ZrTi3Si2Ge2 [Pmm2] | PET-OMat-S (machine-learned potential) | E_f -0.5 eV/atom
CrB-type CaSi [Cmcm] | PBE | near-Fermi-level density of states (DOS, window half-width ≈ 0.2 eV) 0.450 states/eV per atom | avg. Fermi velocity vF 3.730 10⁵ m/s
SnGeO4 [P-3m1] | LDA (remark: doubtful: it includes the strain energy of another functional's geometry) | E_f -1.8 eV/atom
Hf2MoRu3Si3 [Amm2] | r2SCAN | density 10.37 g/cm^3 | average nearest-neighbor distance ⟨dNN⟩ 2.521 Å | a-axis lattice constant 3.679 Å | lattice parameter b 10.96 Å | c lattice constant 6.675 Å | mean distance between the hafnium site and the 11 closest atoms 2.838 Å
RuNi [P4/mmm] | PW91 | near-Fermi-level density of states (DOS, window half-width ≈ 0.2 eV) 1.366 states/eV per atom | avg. Fermi velocity vF 3.773 10⁵ m/s
Nb2CN [Pmmn], ε_[001] = +2%, uniaxial | r2SCAN | near-Fermi-level density of states (DOS, window half-width ≈ 0.2 eV) 0.402 states/eV per atom
Sc3GaN4 [R-3m], with the lattice vectors of Sc3InN4 | LDA (VWN) | conduction-band effective mass 0.35 m_0
In2AlP3 [P3m1], on the lattice of In2GaP3 | PBEsol | computed band gap 1.1 eV
AgCu2Ge [Pm], ε_[010] = -4.5%, uniaxial | r2SCAN | near-Fermi-level density of states (DOS, window half-width ≈ 0.2 eV) 0.256 states/eV per atom | stress along the uniaxial loading direction (positive for tension) -3.286 GPa
Pb2SSe [R-3m] | HSE06 | computed band gap 0.9 eV [measured: PbS0.5Se0.5 (alloy, Fm-3m): band gap = 0.33 eV (300 K)]
HfZrNb2N4 [Pmmm], +0.75% biaxial strain in the (100) plane | PBE | maximum distance from Zr to its first-shell neighbors 2.274 Å | lattice strain perpendicular to the (100) planes -0.730 %
PtIrAgCu [P3m1] | LDA (remark: doubtful: it includes the strain energy of another functional's geometry) | E_f 0.2 eV/atom
CdZn2Te3 [P3m1] | HSE06@PBE | computed band gap 1.7 eV
TaW2Re [F-43m] | RPBE | avg. Fermi velocity vF 4.956 10⁵ m/s
SiO2 [Fd-3m], +2.4% uniaxial strain along [001] | PBE | conduction-band effective mass 0.58 m_0 [measured: SiO2 (amorphous): electron mass = 0.5 m_e (film, tunnelling effective mass, thermally grown thin oxide, Fowler-Nordheim tunnelling)]
TiSnS4 [P2/m] | r2SCAN+rVV10 | density 3.807 g/cm^3 | average nearest-neighbor distance ⟨dNN⟩ 2.472 Å | a-axis lattice constant 5.827 Å | lattice parameter b 3.535 Å | c lattice constant 6.243 Å | conventional unit cell angle β 91.09 deg